Simulation summary

Compound & Space group & System & Method & V/N [Å³/atom] & expt. \\
\hline
intermetallic Fe$_{5}$Co$_{3}$Ni$_{2}$ & #65 & -1% biaxial strain parallel to (001) & EAM (force field) & 11.3 & - \\
intermetallic Mo$_{3}$Mn$_{3}$IrPd & #6 & - & PET-OMat-S (machine-learned potential) & 13.6 & - \\
AuFeOSe & #67 & - & DFT (PBE) & 16.9 & - \\
intermetallic Ti$_{2}$NbWCo$_{8}$ & #25 & - & SevenNet-l3i5 (machine-learned potential) & 12.3 & - \\
alpha-quartz SiO2 & P3221 & -1.5% uniaxial strain along [1-100] & Tersoff (force field) & 13.7 & unstrained SiO2 (P3221): volume 12.56 Å³/atom (298 K, diffraction) \\
B$_{8}$N$_{7}$P & #8 & -0.8% [100] uniaxial strain & GFN1-xTB (tight binding) & 6.6 & - \\
t-tellurium & - & - & DFT-LDA & 31.7 & volume 33.94 Å³/atom (diffraction) \\
Sn2SeTe & Pmn21 & - & rev-vdW-DF2 & 29.8 & - \\
ordered Mg$_{0.5}$Zn$_{0.5}$O & #12 & -1.5% biaxial strain parallel to (001) & PET-MAD-S 1.6 (machine-learned potential) & 9.4 & - \\
orthorhombic platinum monogermanide & - & -1.2% biaxial strain parallel to (001) & MACE-MPA-0 (machine-learned potential) & 16.6 & unstrained PtGe (Pnma): volume 16.08 Å³/atom (diffraction) \\
cobalt nickel silicide (CoNiSi$_{4}$) & #166 & +3% biaxial strain parallel to (0001) & DFT (PBEsol) & 13.2 & - \\
zirconium niobium nitride (ZrNb$_{2}$N$_{3}$) & #164 & - & PET-OMat-S (machine-learned potential) & 11.4 & - \\
tetragonal tungstic oxide & #129 & -2% biaxial strain parallel to (001) & DFT (PBEsol) & 13.7 & unstrained WO3 (P4/nmm): volume 13.83 Å³/atom (diffraction) \\
β-BaZn2As2 & I4/mmm & - & DFT (PBEsol) & 21.9 & BaZn2As2 (Pnma): volume 23.19 Å³/atom (diffraction) \\
vanadium silicide (VSi) & #38 & - & DFT (PBEsol) & 12.8 & - \\
pyrochlore indium germanate & - & +1% biaxial strain parallel to (001) & PET-OMat-S (machine-learned potential) & 11.1 & unstrained In2Ge2O7 (C2/m): volume 12.54 Å³/atom (diffraction) \\